Computed values

Zr3SSe5, sheet, on the lattice of Pt3SSe5 by HSE -> calculated band gap 1.0 eV
Sr2RuSnO6 in #87, -2.4% uniaxial strain along [100] by MACE-MPA-0 (machine-learned potential) (remark: not the ground state) -> energy relative to the unstrained cell 3.660 meV/atom, uniaxial stress, positive in tension -3.741 GPa
Ti2PtNiGe2 in #115 by GGA-PBEsol -> electron effective mass 0.91 m_e
V2TaWC4 in #12 by revPBE -> density of states within about 0.2 eV of the Fermi level 0.438 states/eV per atom
MgZnO2 in #115, +1.5% shear strain between [100] and [001] by GGA-PBE -> lowest optical phonon at the zone centre (negative if imaginary) 180.8 cm⁻¹, mean electronic relative permittivity 3.772
CaZn2 in P63/mmc by GGA-PBE -> calculated band gap 0.0 eV
4H-SiC in P63mc, at 9 GPa by TPSS -> calculated band gap 2.4 eV [measured: SiC (4H, P63mc) at ambient pressure: band gap = 3.3 eV (indirect)]
macedonite (lead titanium oxide) by GW (G₀W₀@PBE) -> calculated band gap 3.2 eV
orthorhombic perovskite yttrium orthocobaltite by PBE+U -> lattice constant a 5.465 Å, lattice constant b 7.410 Å, lattice constant c 5.170 Å [measured: a = 5.419, b = 7.366, c = 5.139 Å (300 K, neutron powder diffraction, on the paper's own axes)]
Cu3TeS3Cl in #160, -2.4% biaxial strain in the (10-10) plane by PW91 -> calculated smallest direct gap 0.774 eV
CdHgSe2 in #115, -3% biaxial strain in the (001) plane by r2SCAN+rVV10 -> energy relative to the unstrained cell 6.585 meV/atom, mean in-plane stress, positive in tension -1.217 GPa
Cs2TlMnCl6 in #225 by MS2 -> magnetic moment 0.4 μB/atom
CdMgZn2Se4 in #111, +0.8% biaxial strain in the (110) plane by HSE06@PBE -> calculated smallest direct gap 2.015 eV
lanthanum indium oxide in #167 by MACE-MPA-0 (machine-learned potential) -> volume 14 Å³/atom [measured: LaInO3 (Pnma): volume = 13.97 Å³/atom (295 K, diffraction)]
NaLi2F3 in #139, +1% uniaxial strain along [001] by SevenNet-l3i5 (machine-learned potential) -> volume 10 Å³/atom
SnSi4C in #156 by r²SCAN -> volume 19 Å³/atom
indium(II) telluride in #187 by r2SCAN+rVV10 -> lowest optical phonon at the zone centre (negative if imaginary) 16.85 cm⁻¹
CdSnGe2O7 in C2 by MACE-MPA-0 (machine-learned potential) -> lowest optical phonon at the zone centre (negative if imaginary) 34.63 cm⁻¹
Ge3Si11 in #160 by PBE0 -> calculated smallest direct gap 2.437 eV
In2TeSe in #160 by PBE+D3(BJ) -> mean distance to the nearest neighbour 2.756 Å, lattice constant a 4.190 Å, lattice constant c 25.45 Å, mean distance from the In site to its 4 nearest neighbours 2.772 Å
beta-germanium monotelluride by r²SCAN -> bulk modulus 53 GPa [measured: GeTe (rhombohedral, R3m): bulk modulus = 38.7 GPa (ceramic, 300 K, derived from ultrasonic sound velocities)]
YGa3N4 in Cmmm by PET-MAD-S 1.6 (machine-learned potential) -> formation energy -0.6 eV/atom
In2AlP3 in #119 by GGA-PBEsol (remark: without LO-TO splitting) -> highest zone-center phonon 406 cm-1
BeZn2SSe2 in P3m1 by GGA-PBEsol -> static dielectric constant 10
Co4Ni3Cu in #47, at 4 GPa by DFT-LDA -> volume 10 Å³/atom
Ta2CrN3 in P-62m, at 3 GPa by LAK -> volume 11 Å³/atom
Ni3Zn2Al in #123, +2.4% uniaxial strain along [110] by GGA-PBE -> volume 12 Å³/atom
GeSiO4 in Cmmm, +3% shear strain between [001] and [010] by r²SCAN -> energy relative to the unstrained cell 4.132 meV/atom, shear stress 5.177 GPa
AuReO4 in #88 by r²SCAN (remark: doubtful: it relaxed to a cell whose proportions differ from the given one's by over 8%) -> calculated smallest direct gap 1.459 eV
stannous oxide, atomically thin sheet, +2.4% uniaxial strain in its plane, at right angles to a shortest lattice vector by RPBE -> ionization potential 5.2 eV
TiNb2MoCo8 in #115 by GGA-PBE -> density of states within about 0.4 eV of the Fermi level 1.536 states/eV per atom, spin polarisation near the Fermi level -16.61 %, largest spin moment on one atom 0.724 μB
K2ClBr in R-3m, +2.25% biaxial strain in the (0001) plane by GGA-PBEsol -> volume 33 Å³/atom